PBEsol0 run on ordered Si0.5Ge0.5 (P-6m2, No. 187), (11-20) surface, H-capped slab of thickness 5.9 Å finished: computed Eg = 3.27 eV [expt.: Si0.5Ge0.5 (alloy, amorphous): optical gap = 1.43 eV (film, hydrogenated a-Si,Ge:H, about 50 at.% Ge, magnetron sputtered, Tauc plot)]
RPBE run on AlHf3N (Cmcm, No. 63), (110) surface, d_slab = 12.6 Å finished: computed Eg = 0.00 eV
DFT (PBEsol) run on Al4PAs2Sb (Cm, No. 8), (010) surface, d_slab = 10.2 Å finished: computed Eg = 0.60 eV
hybrid DFT (HSE06) run on 3C-SiC, (110) surface, H-capped slab of thickness 13.9 Å finished: computed Eg = 2.60 eV [expt.: bulk SiC (3C, F-43m): band gap = 2.2 eV (bulk)]
DFT (PBEsol) run on W3V2TiN6 (Imm2, No. 44) finished: computed Eg = 0.00 eV
HSE06@PBE run on β-Ge3N4 (P63/m) finished: computed Eg = 3.14 eV
HSE06@PBE run on wurtzite GaSb (P63mc, No. 186), (11-20) surface, d_slab = 10.8 Å finished: computed Eg = 1.30 eV [expt.: GaSb (P63mc): band gap = 0.84 eV (nanostructure, monochromated valence EELS onset)]
hybrid DFT (HSE06) run on Ta2LuYO8 (C2, No. 5) finished: computed Eg = 5.56 eV